Calculated properties

P₂Rb₂S₆ (Immm) by the Bethe-Salpeter equation (on r²SCAN's bands) -> lowest singlet exciton binding energy from the Bethe–Salpeter equation 0.841 eV, E(first bright exciton) − E(S_1) 715 meV, total oscillator strength f_tot of the first bright exciton 0.28 per nm³, oscillator strength f of the lowest-energy bright exciton, maximized over light polarization 0.8 per nm³, E(S_1) − E(T_1) 177.3 meV
Cu3Au-type Cu₃Pd by PBEsol -> λ_ep⟨(ħω)²⟩ 47 meV², Allen–Dynes logarithmic average frequency 16.6 meV
BaCu₂O₂ (I4₁/amd) by r²SCAN, averaged at 300 K -> direction-averaged hole mass 1.63 m_e
Ba₂F₂O₂ (C2/m) by HSE06 -> theoretical band gap E_g 5.03 eV
C15 TiCo2 (Fd-3m) by r2SCAN -> net spin moment 0.69 Bohr magnetons per atom
CdPb₆Sr (Fm3̄m) by PBE -> formation energy -0.13 eV/atom
FHgI (Pmmn) by r²SCAN+D4 -> mass per unit volume 7.09 g/cm³, energy relative to competing phases 16 meV/atom
HSbSi (Cmc2₁) by r²SCAN+rVV10 -> effective mass of electrons 0.30 m_e
Cu₃Pt (Pm3̄m), compare: elements by PBE -> DFT-PBE atomic volume 12.95 Å³ per atom, GGA-PBE formation energy E_form -0.136 eV/atom [measured: formation enthalpy = -43.19 kJ/mol (powder, direct synthesis calorimetry)]
Tl2BrF (R-3m) by HSE06 -> theoretical band gap E_g 2.26 eV
IrMoSi (Pnma) by r2SCAN -> mass per unit volume 12.35 g/cm³, energy relative to competing phases -35 meV/atom, E_coh per atom 6.37 eV/atom, DOS at E_F 0.27 per eV per atom
Cl₆TeTl₂ (Fm3̄m) by HSE06 -> theoretical smallest direct gap 3.43 eV